La4Bi2O (space group I4/mmm) | r2SCAN+rVV10 | wavelength of the reflectance dip 490 nm | R at the reflectance dip 31 %
Fe(IO₃)₃ (space group P6₃, #173) | r2SCAN | spacing between the uppermost valence band and the next one of like spin 0.00 eV
Sc₂PtSi₂ (space group Immm, #71) | r2SCAN | DOS(EF) 0.61 per eV per atom
In₄SbSe₃ (space group I4/mmm, #139) | r2SCAN+rVV10 | modulus of rigidity (G) 26.4 GPa | E-modulus 69.1 GPa | transverse contraction ratio 0.31 | ρ 6.69 g/cm3 | bulk modulus B 60.9 GPa | universal elastic anisotropy index 0.37
YBi₅ (space group Cmmm, #65) | r2SCAN+rVV10 | ρλ along the worst axis 23.4 ×10⁻¹⁶ Ω m²
Li₆CoBr₆Cl₂ (space group R3̄m, #166) | r2SCAN+U | E_form -1.60 eV atom⁻¹
HfMnPt₆ (space group P4/mmm, #123) | r2SCAN | average Bader volume per Hf atom 11.1 Å^3 | average Bader volume per Mn atom 9.9 Å^3 | average Bader volume per Pt atom 17.2 Å^3
Ni8PdS8 (space group Fm-3m) | r2SCAN | reflectivity (450 nm) 58 % | reflectivity (550 nm) 57 % | reflectivity (633 nm) 47 % | reflectivity (650 nm) 47 %
gamma-LiFeO₂ | r2SCAN+U | bulk-to-shear modulus ratio 1.55 | longitudinal sound velocity vL 7.69 km/s | transverse acoustic velocity 4.53 km/s | average sound velocity 5.02 km/s | Debye temperature TD 720 K | κL,min 2.2 W/mK [experiment: LiFeO2 (alloy, Fm-3m): Debye temperature = 592 K (calorimetric, T³ term of low-temperature heat capacity)]
La₃MgPt₂AuIn₂ (space group Amm2, #38) | r2SCAN | K0 82 GPa
SrRu₂GeN (space group Cmcm, #63) | r2SCAN | reflectivity (450 nm) 52 % | reflectivity (550 nm) 52 % | reflectivity (633 nm) 52 % | reflectivity (650 nm) 53 %
V₅W₂Cr₂ (space group P1̄, #2) | r2SCAN | volume per atom 13.7 Å³ per atom
Tb₃CoGaS₇ (space group P6₃, #173) | r2SCAN | nearest-neighbour bond length d(Ga–S) 2.24 angstrom | nearest-neighbour bond length d(Co–S) 2.44 angstrom | nearest-neighbour bond length d(Tb–S) 2.75 angstrom
AgIn₅ (space group P4/mmm, #123) | r2SCAN | E_form 0.00 eV atom⁻¹
C₇H₅ClO₂Ru (space group P2₁/c, #14) | r2SCAN+rVV10 | E_hull 228 meV per atom | energy of cohesion 5.24 eV atom⁻¹ | ρ 2.18 g/cm3
VF₅ (space group P2₁2₁2₁, #19) | r2SCAN+rVV10 | effective mass of electrons 16.00 m_0